According to the study of doping limits (r²SCAN, against HSE06's band edges), InAlAs2 [Pca21] has an n-type Fermi-level limit below EC of -0.47 eV and an E_pin(p-type) − E_VBM of -0.37 eV.
According to r²SCAN+rVV10, monoclinic Rh₂SnTe [P2₁/m] has an enthalpy of formation of -0.45 eV atom⁻¹.
According to r²SCANh, a neutral O monovacancy in rhombohedral Na₉Ag₃BiNb₃O₁₆ [R3m] has a change in net magnetic moment per vacancy of 0.00 μB.
According to DFT-r2SCAN, the orthorhombic Pt₃Si (110) surface has a work function φ of 5.36 eV.
At the DFT-r2SCAN level, the orthorhombic HfTa₃Co₂ (100) surface [Fmm2] (no spin) shows a surface energy of 2.74 J/m^2.
At the r²SCAN+rVV10 level, hexagonal Na₃Ti₈B₁₈ [P6̄m2] shows a ρ of 3.70 g cm⁻³, an E_hull (compound itself excluded from the hull) of 46 meV atom⁻¹, a cohesive energy per atom of 6.29 eV atom⁻¹ and a density of states at the Fermi level of 0.15 per eV per atom.
According to r²SCAN+D4, triclinic Bi₄Nb₃O₁₂Cl₃ [P1] has an average volume per atom of 16.0 Å^3/atom.
According to DFT-r2SCAN, rhombohedral Cu₄S₃ [R3̄m] has a ρ of 5.24 g cm⁻³, an E_hull (compound itself excluded from the hull) of 29 meV atom⁻¹, a cohesive energy per atom of 3.74 eV atom⁻¹ and a density of states at the Fermi level of 0.41 per eV per atom.
According to r²SCANh, Y16MnGa15O48 [Pm] has an enthalpy of formation of -3.02 eV atom⁻¹.
At the DFT-r2SCAN level, hexagonal SRO [P6̄m2] shows an average volume per atom of 13.2 Å^3/atom. Experimentally, SrRuO3 (Pnma) has a volume of 12.08 Å³/atom (diffraction).
According to DFT-r2SCAN, orthorhombic In₂Ge₂S₅ [Pna2₁] has a magnetic moment per atom of 0.00 μB per atom.
At the DFT-r2SCAN level, the (012) surface of Na3SbO [P1] shows a surface energy of 0.32 J/m^2.
According to DD-r²SCANH with spin-orbit coupling, CsNa3Li12Ge4O16 [I4/m] has a DD-r2SCANH minimum direct gap minus fundamental gap of 0.07 eV.
According to r²SCAN+rVV10, the monoclinic Pd₆B (133̄) surface [C2/c] has a work function φ of 5.13 eV.
At the DFT-r2SCAN level, a neutral O vacancy in La2Ir2O7 [Fd-3m] shows a change in net magnetic moment per vacancy of 3.03 μB.
According to DFT-PBEsol, the orthorhombic Sc₆HfZr₂ (122) surface [Amm2] has a surface energy of 1.51 J/m^2.
According to r²SCAN+rVV10, Ge3I4Br2 [Fdd2] has an enthalpy of formation of -0.36 eV atom⁻¹.
At the DFT-r2SCAN level, Ni35IrTe24 [Pm] shows a ρ of 8.43 g cm⁻³, an E_hull (compound itself excluded from the hull) of 27 meV atom⁻¹, a cohesive energy per atom of 3.88 eV atom⁻¹ and a density of states at the Fermi level of 0.72 per eV per atom.
According to r²SCAN+rVV10, tetragonal Ac₂C₂N [I4₁/amd] has an enthalpy of formation of -0.64 eV atom⁻¹.
According to RPBE, the monoclinic Ta₄AlSiB₄ (010) surface [P2/c] (slab: large) has an adsorption energy of CO calculated with the RPBE functional of -0.73 eV.
According to DFT-r2SCAN, LiScHf2S6 [P-31m] has a magnetic moment per atom of 0.00 μB per atom.
At the DFT-r2SCAN level, orthorhombic Lu₂HfS₅ [Cmcm] shows a magnetic moment per atom of 0.00 μB per atom.
At the DFT-r2SCAN level, the H interstitial in rhombohedral InZr₂N₃ [R3̄m] shows a H binding energy (one added atom) of -0.30 eV, an excess volume of the cell with one added H atom over the pristine cell of 8.7 Å³ and a change in total magnetic moment of the cell on adding one H atom of 0.00 μB.
According to DFT-r2SCAN, the hexagonal Ta₃IrAl₂ (303̄1) surface [P6/mmm] has a surface energy of 2.48 J/m^2.